DFT results

PBEsol gives ε-Fe<sub>3</sub>N a density of electronic states g(E) within roughly 0.2 eV on either side of the Fermi level of 0.859 states/eV per atom, a spin polarization near the Fermi level of -33.15 % and a largest atomic spin magnetic moment of 1.886 Bohr magnetons. As measured, it has an ordered moment of 2 μB (powder, for Fe, SQUID magnetometry).

vdW-DF3-opt2 predicts that tetragonal Ta<sub>4</sub>Au intermetallic (I4/m) has a density of electronic states g(E) within roughly 0.2 eV on either side of the Fermi level of 0.847 states/eV per atom.

WC gives La3P2S (P-3m1) a density of electronic states g(E) within roughly 0.2 eV on either side of the Fermi level of 0.318 states/eV per atom.

r2SCAN predicts that monoclinic Ba<sub>4</sub>PtPd intermetallic (C2/m) has a density of electronic states g(E) within roughly 0.2 eV on either side of the Fermi level of 0.491 states/eV per atom.

r2SCAN+rVV10 predicts that cubic Cr<sub>2</sub>Co intermetallic (Fd-3m) (-1% biaxial strain in the (111) plane) (remark: doubtful: the average over energy may be far from the value at the Fermi level itself, and can even change the other way) has a density of electronic states g(E) within roughly 0.2 eV on either side of the Fermi level of 0.911 states/eV per atom.

HSE06 gives Ta2Mo (P-3m1) a density of electronic states g(E) within roughly 0.2 eV on either side of the Fermi level of 0.812 states/eV per atom, a Voigt–Reuss–Hill shear modulus of 45.59 GPa, an E<sub>Hill</sub> of 128.3 GPa, a C11 of 278.5 GPa, a C12 of 189.9 GPa and a C13 of 216.9 GPa.

TPSS predicts that hexagonal tungsten cobalt phosphide (WCoP) (P-62m) has a density of electronic states g(E) within roughly 0.2 eV on either side of the Fermi level of 0.632 states/eV per atom.

r2SCAN-L gives Ti2Sn (I4/mmm) a density of electronic states g(E) within roughly 0.2 eV on either side of the Fermi level of 1.123 states/eV per atom and a mean Fermi velocity ⟨v<sub>F</sub>⟩ of 1.806 10⁵ m/s.

optB88-vdW predicts that In3As2 (R-3m) has a density of electronic states g(E) within roughly 0.2 eV on either side of the Fermi level of 0.384 states/eV per atom.

r2SCAN+D3(BJ)-ATM gives MgNbPt2 (P4/mmm) a density of electronic states g(E) within roughly 0.2 eV on either side of the Fermi level of 0.366 states/eV per atom and a mean Fermi velocity ⟨v<sub>F</sub>⟩ of 6.275 10⁵ m/s.

r2SCAN+D3(BJ) gives tetragonal MoSbBi (I4/mmm) (+1.5% biaxial strain in the (001) plane) (remark: doubtful) a density of electronic states g(E) within roughly 0.2 eV on either side of the Fermi level of 0.518 states/eV per atom.

rMS-RPBEl gives hexagonal TiAg<sub>2</sub> intermetallic (P6/mmm) a density of electronic states g(E) within roughly 0.2 eV on either side of the Fermi level of 0.792 states/eV per atom and a mean Fermi velocity ⟨v<sub>F</sub>⟩ of 4.055 10⁵ m/s.

SCAN+rVV10 predicts that tetragonal NbCoGa<sub>2</sub> intermetallic (P4/mmm) has a density of electronic states g(E) within roughly 0.2 eV on either side of the Fermi level of 0.377 states/eV per atom, a mean Fermi velocity ⟨v<sub>F</sub>⟩ of 5.171 10⁵ m/s, a spin polarization near the Fermi level of -5.56 % and a largest atomic spin magnetic moment of 0.887 Bohr magnetons.

optPBE-vdW predicts that BaAuIn3 (I4mm) has a density of electronic states g(E) within roughly 0.2 eV on either side of the Fermi level of 0.426 states/eV per atom, a Voigt–Reuss–Hill shear modulus of 17.09 GPa, an E<sub>Hill</sub> of 45.09 GPa, a C11 of 63.92 GPa, a C12 of 18.62 GPa and a C13 of 38.40 GPa.

LDA predicts that MnGa2Al6 (P-62m) has a density of electronic states g(E) within roughly 0.2 eV on either side of the Fermi level of 0.337 states/eV per atom.

HSE06 gives tetragonal RhPb<sub>2</sub> intermetallic (I4/mcm) (on the lattice of RhSn2) a density of electronic states g(E) within roughly 0.2 eV on either side of the Fermi level of 0.339 states/eV per atom.

MS1 predicts that tetragonal yttrium ruthenium boride (YRu<sub>2</sub>B<sub>2</sub>) (I4/mmm) has a density of electronic states g(E) within roughly 0.2 eV on either side of the Fermi level of 0.421 states/eV per atom.

TM predicts that cubic FeCo<sub>2</sub>Pb intermetallic (Fm-3m) (on the lattice of FeCo2Ge) has a density of electronic states g(E) within roughly 0.2 eV on either side of the Fermi level of 1.226 states/eV per atom, a mean Fermi velocity ⟨v<sub>F</sub>⟩ of 2.066 10⁵ m/s, a spin polarization near the Fermi level of -72.49 % and a largest atomic spin magnetic moment of 2.745 Bohr magnetons.

PBEsol predicts that WMnCrAl (F-43m) has a density of electronic states g(E) within roughly 0.2 eV on either side of the Fermi level of 0.794 states/eV per atom, a mean Fermi velocity ⟨v<sub>F</sub>⟩ of 2.270 10⁵ m/s, a spin polarization near the Fermi level of -78.40 %, a Voigt–Reuss–Hill shear modulus of 119.3 GPa, an E<sub>Hill</sub> of 306.5 GPa and a C11 of 356.7 GPa.

LDA gives orthorhombic cadmium magnesium oxide (Cd<sub>3</sub>MgO<sub>4</sub>) (Pmmm) a density of electronic states g(E) within roughly 0.2 eV on either side of the Fermi level of 0.089 states/eV per atom.

r2SCAN-L gives trigonal Mg<sub>2</sub>Y<sub>3</sub>Al intermetallic (P-3m1) (on the lattice of Mg2Y3In) a density of electronic states g(E) within roughly 0.2 eV on either side of the Fermi level of 0.924 states/eV per atom.

OFR2 gives tetragonal Ti<sub>2</sub>Nb<sub>2</sub>CN<sub>3</sub> (P4mm) a density of electronic states g(E) within roughly 0.2 eV on either side of the Fermi level of 0.422 states/eV per atom.

PBEsol+D3(BJ) gives tetragonal calcium gallium phosphide (CaGaP) (P4/nmm) a density of electronic states g(E) within roughly 0.2 eV on either side of the Fermi level of 0.258 states/eV per atom.

HISS predicts that tetragonal MnPdNi<sub>2</sub> intermetallic (P4/mmm) has a density of electronic states g(E) within roughly 0.2 eV on either side of the Fermi level of 0.218 states/eV per atom, a spin polarization near the Fermi level of -27.72 % and a largest atomic spin magnetic moment of 4.471 Bohr magnetons.